First-principles data

Calculations on Co1 La6 Pb2(110) surface in Fm-3m (no spin) with r2SCAN yield a work function φ of 2.3 eV.

With r2SCAN, we obtain for Al1 Li2 Mg6(133) surface in Fmmm a work function φ of 3.7 eV.

Calculations on B82-Zr2Al(11-24) surface with r2SCAN yield a work function φ of 3.7 eV.

Calculations on a (110)-oriented surface of Nb (columbium) in Im-3m with r2SCAN yield a work function φ of 4.6 eV. Measurements on it find a work function of 4.63 eV ((110) face).

Calculations on Ga1 Ge2 Ir2(0001) surface in P-3m1 with r2SCAN yield a work function φ of 4.8 eV.

Calculations on the (251) surface of Nb6Si5 in Ibam with r2SCAN yield a work function φ of 4.2 eV.

With r2SCAN, we obtain for the (112) surface of TiIrGe in Pnma a work function φ of 4.7 eV.

Calculations on the (110) surface of ZrNbTc2 in Fm-3m with r2SCAN yield a work function φ of 4.3 eV.